Within PBE, cobalt sulfate (space group #63) (biaxially strained by +2.4% in the (100) plane, cell otherwise fixed) is found to have a net spin moment of 0.50 μB/atom.

Within r2SCAN+rVV10, Ru5Rh (space group #12) (biaxially strained by +2.4% in the (001) plane, cell otherwise fixed) is found to have a near-Fermi-level density of states (DOS, window half-width ≈ 0.2 eV) of 1.097 states/eV per atom.

Within EAM (force field), NiCu4 (space group C2/m) (+1.5% biaxial strain in the (001) plane) is found to have a cell volume per atom of 11.8 Å^3/atom.

VOCl (space group Pmmn) (-1.6% biaxial strain in the (001) plane) was studied in LAK, where its max. atomic spin moment m_s equals 1.862 μB. When VOCl (Pmmn) is measured, the ordered moment is 1.3 μB (for V, roughly, at 2 K, by neutron diffraction, on a powder).

ordered Si0.5Ge0.5 (space group #187) (+2% uniaxial strain parallel to [11-20]) was studied in HSE06 (remark: doubtful: the step to a band edge, which was taken from another method's bands, may not hold here), where its theoretical E_g^dir equals 0.871 eV.

Within r2SCAN, LuCu2Li (space group Fm-3m) (on the lattice of LuCu2In) is found to have a near-Fermi-level density of states (DOS, window half-width ≈ 0.2 eV) of 0.654 states/eV per atom and a mean Fermi velocity ⟨v_F⟩ of 5.763 10⁵ m/s.

Within SevenNet-l3i5 (machine-learned potential), Ag3Cu2NiSn2 (space group #160) is found to have a ΔE_f of 0.09 eV per atom.

Within r2SCAN, AuCu3-type ThSn3 is found to have a cell volume per atom of 26.7 Å^3/atom. In the lab, ThSn3 (Pm-3m) shows a volume of 26.31 Å³/atom (diffraction).

CsCl-type PdIn was studied in PBE, where its ρ equals 10.21 g cm⁻³, its mean distance to the closest neighbouring atom equals 2.859 angstrom, its a-axis length equals 3.301 angstrom and its average Pd-site bond length (12 nearest neighbors) equals 3.007 angstrom. Experimentally, it has a = 3.25 Å (B2).

HfZrTi2Se8 (space group #25) (biaxial ε_∥ = +1%, (001) plane) was studied in PBEsol, where its a-axis length equals 5.222 angstrom, its b lattice parameter equals 5.224 angstrom, its length of lattice vector c equals 10.44 angstrom, its ρ equals 5.815 g cm⁻³, its mean distance to the closest neighbouring atom equals 2.548 angstrom and its shortest Se–neighbor distance in the first coordination shell equals 2.462 angstrom.

ScGa2Al3N6 (space group #8) was studied in PET-OMat-S (machine-learned potential) (remark: without LO-TO splitting), where its highest Γ-point phonon frequency equals 740 cm^-1.

Within PBEsol, Zn3SeTe2 (space group #119) (-1.2% uniaxial strain parallel to [001]) is found to have a lowest ω_opt(Γ) (< 0 if imaginary) of 50.63 cm^-1.